Computed values

| Compound | Space group | Case | Method | Remark | Result | experimental value |
|---|---|---|---|---|---|---|
| La2PbI2 | P-3m1 | - | r2SCAN+D3(BJ) | - | lattice parameter a 4.655 Å; lattice parameter c 10.88 Å; crystallographic density D_x 6.009 g/cc; ⟨d_NN⟩ 3.271 Å; mean layer spacing 10.88 Å | - |
| Ag3TaSe2Te2 | Cmm2, #35 | - | r2SCAN | - | lattice parameter a 8.690 Å; cell length b 9.233 Å; lattice parameter c 6.324 Å | - |
| In2Ga3As4Sb | F222, #22 | Mg-for-In substitution (MgIn), on 1 of 6 sublattice sites | r2SCAN | - | lattice parameter a 5.847 Å; cell length b 5.851 Å; lattice parameter c 30.34 Å; mean distance between the dopant and its 4 nearest neighbours 2.655 Å; relative change in volume per atom -0.767 % | - |
| SrCa2In2Ge | Cmcm | - | r2SCAN | - | lattice parameter a 4.581 Å; cell length b 11.78 Å; lattice parameter c 13.54 Å; crystallographic density D_x 4.272 g/cc; ⟨d_NN⟩ 3.033 Å; minimum atomic pair distance r_min 2.831 Å | - |
| SrHfP2O8 | C2/m, #12 | - | HSE06 | - | lattice parameter a 8.405 Å; cell length b 5.315 Å; lattice parameter c 7.567 Å | - |
| Ba2IrO4 | I4/mmm, #139 | - | r2SCAN | - | lattice parameter a 4.010 Å; lattice parameter c 13.35 Å | a = 4.03, c = 13.333 Å (K2NiF4-type layered perovskite, tetragonal) |
| In4GaP4As | I-4m2, #119 | Se-for-P substitution (SeP) (next to 4 In), on 1 of 12 sublattice sites | r2SCAN | - | lattice parameter a 4.167 Å; lattice parameter c 29.49 Å; mean distance between the dopant and its 4 nearest neighbours 2.722 Å; relative change in volume per atom 1.939 % | - |
| LaSF | P63/mmc, #194 | - | PBEsol | - | lattice parameter a 4.131 Å; lattice parameter c 7.667 Å | - |
| Hf4ZrC4N | R3m | - | r2SCAN | - | lattice parameter a 3.279 Å; lattice parameter c 40.08 Å | - |
| PbTi3O7 | P21/m | Sc substituting for Ti (site 3 of 3), 1 in 12 | r2SCAN | - | lattice parameter a 6.632 Å; cell length b 3.803 Å; lattice parameter c 10.78 Å; mean distance between the dopant and its 6 nearest neighbours 2.089 Å; relative change in volume per atom 0.650 % | - |
| Sc3MnS6 | R3, #146 | Hf-for-Sc substitution (HfSc) (site 1 of 3), on 1 of 9 sublattice sites | r2SCAN | - | lattice parameter a 6.381 Å; lattice parameter c 17.46 Å; mean distance between the dopant and its 6 nearest neighbours 2.541 Å; relative change in volume per atom 0.792 % | - |
| TmBi2O4Cl | P4/mmm | S substituting for Cl, 1 in 4 | PBEsol | - | lattice parameter a 3.809 Å; lattice parameter c 8.759 Å; mean distance between the dopant and its 20 nearest neighbours 3.501 Å; relative change in volume per atom -1.712 % | - |
| ordered Hf0.625Ti0.375C | Cm, #8 | B-for-C substitution (BC) (site 4 of 8), on 1 of 24 sublattice sites | r2SCAN | - | lattice parameter a 5.566 Å; cell length b 3.213 Å; lattice parameter c 20.98 Å; mean distance between the dopant and its 6 nearest neighbours 2.338 Å; relative change in volume per atom 0.387 % | - |
| LN-type ZnSnO3 | - | In-for-Zn substitution (InZn), on 1 of 8 sublattice sites | r2SCAN | - | lattice parameter a 5.326 Å; lattice parameter c 14.15 Å; mean distance between the dopant and its 3 nearest neighbours 2.099 Å; relative change in volume per atom 2.544 % | - |
| UB12 | Fm-3m, #225 | - | r2SCAN | - | lattice parameter a 7.440 Å; crystallographic density D_x 5.932 g/cc; ⟨d_NN⟩ 1.772 Å; minimum atomic pair distance r_min 1.689 Å | a = 7.473 Å (UB12 type, X-ray diffraction), density 5820 kg/m³, or 5.82 g/cm³ (UB12 type) |
| spinel ZnGa2O4 | Fd-3m | Re substituting for Zn, 1 in 4 | r2SCAN | - | lattice parameter a 8.412 Å; mean distance between the dopant and its 4 nearest neighbours 2.017 Å; relative change in volume per atom 3.047 % | - |
| RuPt2Al4 | R-3m, #166 | - | r2SCAN | - | lattice parameter a 4.213 Å; lattice parameter c 20.59 Å | - |
| Sr2Au3Zn4Al | C222, #21 | Li-for-Zn substitution (LiZn) (site 2 of 3), on 1 of 12 sublattice sites | r2SCAN | - | lattice parameter a 6.097 Å; cell length b 6.084 Å; lattice parameter c 11.28 Å; mean distance between the dopant and its 4 nearest neighbours 2.673 Å; relative change in volume per atom 0.154 % | - |
| BiBO3 | P21/c | - | HSE06 | - | lattice parameter a 6.631 Å; cell length b 5.069 Å; lattice parameter c 8.418 Å | a = 6.585, b = 5.027, c = 8.349 Å (experimental cell quoted from Z. Naturforsch. B 59, on the paper's own axes) |
| Cd5Hg2S6Se | Imm2, #44 | - | r2SCAN | - | lattice parameter a 4.195 Å; cell length b 4.197 Å; lattice parameter c 41.42 Å | - |
| HfWSi | Pnma, #62 | Al-for-W substitution (AlW), on 1 of 8 sublattice sites | r2SCAN | - | lattice parameter a 6.847 Å; cell length b 3.543 Å; lattice parameter c 8.130 Å; mean distance between the dopant and its 6 nearest neighbours 2.625 Å; relative change in volume per atom -0.028 % | - |
| Ag2HgSnS2Te2 | C2, #5 | As-for-S substitution (AsS), on 1 of 8 sublattice sites | r2SCAN | - | lattice parameter a 13.86 Å; cell length b 6.074 Å; lattice parameter c 6.082 Å; mean distance between the dopant and its 4 nearest neighbours 2.558 Å; relative change in volume per atom 0.445 % | - |
| ZnGa3Al12 | P4/mmm | Ge substituting for Al (site 3 of 5), 1 in 24 | r2SCAN | - | lattice parameter a 3.952 Å; lattice parameter c 16.54 Å; mean distance between the dopant and its 12 nearest neighbours 2.869 Å; relative change in volume per atom 0.583 % | - |
| Mg3Rh2PdIn3 | P-62m, #189 | Co-for-Rh substitution (CoRh), on 1 of 6 sublattice sites | r2SCAN | - | lattice parameter a 7.552 Å; lattice parameter c 3.224 Å; mean distance between the dopant and its 11 nearest neighbours 2.881 Å; relative change in volume per atom 0.034 % | - |
| MgSiO3 post-perovskite | Cmcm | Sb substituting for Mg, 1 in 12 | HSE06 | - | lattice parameter a 2.694 Å; cell length b 9.317 Å; lattice parameter c 6.699 Å; mean distance between the dopant and its 8 nearest neighbours 2.360 Å; relative change in volume per atom 3.948 % | - |
| La5AuSn2 | Pbam, #55 | Sb-for-Sn substitution (SbSn), dopant: Sb, 12.5% | r2SCAN | - | lattice parameter a 8.385 Å; cell length b 12.99 Å; lattice parameter c 4.870 Å; mean distance between the dopant and its 9 nearest neighbours 3.462 Å; relative change in volume per atom -0.167 % | - |
| Fe4Pt4Ni5 | P-1, #2 | Ga-for-Ni substitution (GaNi) (next to 4 Fe and 8 Ni), on 1 of 10 sublattice sites | PBEsol | - | lattice parameter a 3.638 Å; cell length b 6.906 Å; lattice parameter c 6.907 Å; mean distance between the dopant and its 12 nearest neighbours 2.550 Å; relative change in volume per atom 0.625 % | - |
| Ta3Mo5 | Im-3m, #229 | W-for-Mo substitution (WMo) (next to 8 Mo), on 1 of 20 sublattice sites | r2SCAN | - | lattice parameter a 6.402 Å; mean distance between the dopant and its 8 nearest neighbours 2.774 Å; relative change in volume per atom 0.020 % | - |
| Sc4Pd2Ag | - | thin film exposing the (0001) face, thickness ≈ 15 Å, indices referred to the ordered cell | PBEsol | - | lattice parameter a 4.639 Å; ⟨d_NN⟩ 2.774 Å; thickness between the outermost atoms 13.06 Å | - |
| Ba2MnTe3 | Pnma, #62 | S-for-Te substitution (STe) (site 3 of 3), on 1 of 24 sublattice sites | r2SCAN | not the ground state | lattice parameter a 9.784 Å; cell length b 4.768 Å; lattice parameter c 18.99 Å; mean nearest-neighbor distance d_NN of the dopant site 2.359 Å; relative change in volume per atom -0.976 % | - |
| CdZn3Se4 | P-4m2 | - | r2SCAN | - | lattice parameter a 4.072 Å; lattice parameter c 11.65 Å | - |
| VMnCoSi | F-43m, #216 | Nb-for-vanadium substitution (Nb_V), on 1 of 8 sublattice sites | r2SCAN | doubtful | lattice parameter a 5.652 Å; mean distance between the dopant and its 8 nearest neighbours 2.494 Å; relative change in volume per atom 1.535 % | - |